DFT results

## ordered Ba<sub>0.8</sub>Ca<sub>0.2</sub>Te, film, in (11-20) orientation,, about 10 Å thick ({110} on the underlying cubic axes), with Pb for the outermost Ba
r2SCAN results
IP: 5.29 eV

## celestine (SrSO<sub>4</sub>)
HSE06 results
lattice parameter a: 8.377 Å
b: 5.413 Å
cell length c: 6.905 Å
ρ: 3.897 g/cm3
average distance from each atom to its closest neighbor: 1.646 Å
min. internuclear distance: 1.457 Å
observed: a = 8.371, b = 5.355, c = 6.87 Å (diffraction, on the paper's own axes), density 3.96 g/cm³ (celestine)

## Sr2Pd3ZnSi4 (P-4m2)
HSE06 results
bulk elastic modulus: 95 GPa

## Cu<sub>2</sub>HfS<sub>3</sub> (010) (P2<sub>1</sub>/m), 9.1 Å film
HISS results
theoretical VBM–CBM gap: 1.48 eV